At the DFT-PBEsol level, PbAl2O4 (lead aluminum oxide) (P21/m, monoclinic) (lattice fixed to that of CaAl2O4) shows a theoretical lowest direct bandgap of 3.154 eV.
According to DFT-HSE06, LaSeH (P-6m2, hexagonal) has a theoretical lowest direct bandgap of 3.230 eV and a median photon energy hν for optical transitions of 6.249 eV.
According to B3PW91, ZnTe (zinc telluride) (Pnma, orthorhombic) has a theoretical lowest direct bandgap of 2.639 eV. As measured, ZnTe (F-43m) has a band gap of 2.39 eV (2 K).
At the HSE03 level, ZrSe3 (P21/m) (+3% biaxial strain in the (001) plane) shows a theoretical lowest direct bandgap of 1.422 eV.